Simulation summary

DFT (r2SCAN) gives Mg2FeNi5B2 (P4/mbm) a formation energy of -0.25 eV/atom.

r2SCAN+rVV10 predicts that CsLa2Br5 (I4/mcm) has a formation energy of -2.05 eV/atom.

DFT (PBE) predicts that LiFe3O5 (Cc) has a formation energy of -1.43 eV/atom.

DFT (r2SCAN) gives BaMnNiP2 (P4/nmm) a formation energy of -0.96 eV/atom.

DFT (r2SCAN) predicts that BeB3O5F (Pc) has a formation energy of -2.64 eV/atom.

Experiment gives Na2C2O4 (P21/c) a formation enthalpy of -1323 kJ/mol (powder, 298.15 K, solution calorimetry). hybrid DFT (HSE06) predicts that Na2C2O4 (P-1) has a formation energy of -1.57 eV/atom.

DFT (PBE) gives Zr3Si2B4 (Immm) a formation energy of -0.72 eV/atom.

r2SCAN+U gives colquiriite-type LiSrFeF6 a formation energy of -3.31 eV/atom.

DFT (r2SCAN) gives ZrZn (Pm-3m) a formation energy of -0.32 eV/atom.

r2SCAN+rVV10 gives CaGdAgS3 (C2/m) a formation energy of -1.82 eV/atom.

rev-vdW-DF2 gives Na2PtTe (Cmcm) a formation energy of -0.57 eV/atom.

DFT (r2SCAN) gives Sc2Rh5SiB2 (P4/mbm) a formation energy of -0.97 eV/atom.

DFT (PBE) predicts that LiBaSmSe3 (Cmcm) has a formation energy of -1.84 eV/atom.

DFT (r2SCAN) gives orthorhombic nickel germanide (Pnma) (nonmagnetic calculation) a formation energy of -0.26 eV/atom.

r2SCAN+U predicts that SrCaVO4 (I4mm) has a formation energy of -3.00 eV/atom.

DFT (PBE) gives Y2Rh6B (Fm-3m) a formation energy of -0.71 eV/atom.